We ran PET-OMAD-S (machine-learned potential) on HgMgS2 [P63mc, no. 186] and found that its elastic modulus C44 is 12.84 GPa, its Poisson's ratio (Voigt–Reuss–Hill average) is 0.378, its vL (polycrystal) is 3.926 km s⁻¹, its transverse wave speed cT in a polycrystalline solid is 1.741 km s⁻¹ and its ΘD (elastic) is 203.1 K.

In the lab, Mo (Im-3m) shows a C44 of 109.2 GPa (bcc, 298 K), a Poisson's ratio of 0.293 (bcc, 298 K), a longitudinal speed of sound of 6.25 km/s (polycrystal, 295 K), a transverse speed of sound of 3.569 km/s (cubic, 0 K) and a Debye temperature of 460 K (bcc). When Mo [Im-3m] is calculated with WC, the elastic modulus C44 is 105.8 GPa, the Poisson's ratio (Voigt–Reuss–Hill average) is 0.305, the vL (polycrystal) is 6.521 km s⁻¹, the transverse wave speed cT in a polycrystalline solid is 3.455 km s⁻¹ and the ΘD (elastic) is 462.0 K.

We ran MACE-MPA-0 (machine-learned potential) on Ti3Co3Ge2Si [P-6, no. 174] and found that its elastic modulus C44 is 106.7 GPa.

When MgCdZnO3 [P3m1, no. 156] is calculated with MACE-MPA-0 (machine-learned potential), the elastic modulus C44 is 53.62 GPa, the Poisson's ratio (Voigt–Reuss–Hill average) is 0.323, the vL (polycrystal) is 5.987 km s⁻¹, the transverse wave speed cT in a polycrystalline solid is 3.060 km s⁻¹ and the ΘD (elastic) is 457.7 K.